Calculated properties

When α-Co2SiO4 is calculated with LDA, the atomic volume is 9.6 Å3/atom. In the lab, it shows a volume of 10.62 Å³/atom (diffraction).
We ran PBE0 on L12 YPt3 in Pm-3m and found that its atomic volume is 17.1 Å3/atom. In the lab, it shows a volume of 16.84 Å³/atom (diffraction).